Simulation summary

Calculations on tetragonal TaRu2Si [P4/mmm, tetragonal] with PBEsol (remark: without LO-TO splitting) yield a top optical phonon of 362 cm⁻¹.
Calculations on Rb2Ra2SO2 [C2/m] with r2SCANh yield a computed band gap of 1.94 eV.
Calculations on Mg2C3 [C2/m] (+1.2% uniaxial strain along [001]) with HSE06 yield a computed smallest direct gap of 2.963 eV, an energy relative to the unstrained cell of 0.369 meV/atom and a uniaxial stress, positive in tension of 0.917 GPa.
Calculations on ZrGeC2 [P3m1] with PET-OMAD-S (machine-learned potential) yield a volume of 14.1 Å³ per atom.
With mTASK, we obtain for rhombohedral gallium nitride [R3m, rhombohedral] (at the lattice parameters of AlN) a computed smallest direct gap of 3.293 eV. In experiments on unstrained GaN (wurtzite, P63mc), the band gap is 3.4 eV (optical).
With PBEsol, we obtain for rhombohedral Pb3HgSnS5 [R3m, rhombohedral] an energy of formation of -0.44 eV per atom.
With r²SCAN, we obtain for monoclinic niobium diarsenide [C2/m, monoclinic] (+3% biaxial strain parallel to (100)) a volume of 19.0 Å³ per atom. As measured, unstrained NbAs2 (C2/m) has a volume of 18.01 Å³/atom (295 K, diffraction).
With LDA, we obtain for PbO2 [Pnnm] (at 4.5 GPa) a volume of 13.2 Å³ per atom. In experiments on PbO2 (P42/mnm) at ambient pressure, the volume is 13.88 Å³/atom (diffraction).
With PET-OMat-S+D3(BJ) (machine-learned potential), we obtain for orthorhombic Ag2GeTe2S [Cmc2_1, orthorhombic] (remark: without LO-TO splitting) a top optical phonon of 320 cm⁻¹.
Calculations on orthorhombic KSnH [Ama2, orthorhombic] (-1% biaxial strain parallel to (001)) with HSE06 yield a computed smallest direct gap of 0.921 eV, an energy relative to the unstrained cell of 0.632 meV/atom and a mean in-plane stress, positive in tension of -0.383 GPa.
With LDA, we obtain for tetragonal Fe4Pd6ZnAg [I4/mmm, tetragonal] (remark: doubtful: it includes the strain energy of another functional's geometry) an energy of mixing from Fe2Pd3Zn and Fe2Pd3Ag in the P4/mmm structure of 4.279 meV/atom.
Calculations on tetragonal BaScSiF [P4/nmm, tetragonal] (biaxially strained by +1.5% in the (100) plane, cell otherwise fixed) with HSE06 yield a computed smallest direct gap of 1.407 eV, an energy relative to the unstrained cell of 3.507 meV/atom and a mean in-plane stress, positive in tension of 1.440 GPa.
With rVV10, we obtain for TiSnSSe3 [P3m1] (at 1.5 GPa) a computed band gap of 0.00 eV.
With r²SCAN, we obtain for NiAs-type IrSn [P63/mmc] (at 1.5 GPa) a density of states within about 0.2 eV of the Fermi level of 0.359 states/eV per atom and a mean Fermi velocity of 8.469 10⁵ m/s.
With r²SCAN, we obtain for tetragonal LaPbO2Br [I4mm, tetragonal] (+1% biaxial strain parallel to (001)) a strain normal to the (001) plane of -1.279 %.
Calculations on hexagonal BaPdO3 [P6_3mc, hexagonal] with r²SCAN yield an energy of formation of -1.65 eV per atom.
Calculations on orthorhombic LiSi2P3 [Imm2, orthorhombic] with SOGGA11-X yield a computed smallest direct gap of 2.625 eV.
Calculations on orthorhombic ordered Ga0.2Al0.8Sb [Imm2, orthorhombic] with PBEsol (remark: without LO-TO splitting) yield a top optical phonon of 317 cm⁻¹.
With PBEsol, we obtain for In2Al2N3As [Pm] (-1% biaxial strain in the (001) plane) a volume of 15.1 Å³ per atom.
With vdW-DF2, we obtain for tetragonal Ta3S2 [I4/mmm, tetragonal] a volume of 19.7 Å³ per atom. Experimentally, Ta3S2 (Aem2) has a volume of 18.05 Å³/atom (diffraction).
Calculations on monoclinic Ag2CdGeSeSTe2 [Cm, monoclinic] with r²SCAN yield a lowest optical phonon at the zone centre (negative if imaginary) of 23.04 cm⁻¹.
With r²SCAN, we obtain for tetragonal ordered HgS0.5Se0.5 [I-42d, tetragonal] a volume of 27.7 Å³ per atom.
Calculations on ScZrS [P4/nmm] with PBEsol yield a volume of 19.6 Å³ per atom.
With PBEsol, we obtain for rhombohedral BaRhAg2 [R-3m, rhombohedral] a volume of 24.4 Å³ per atom.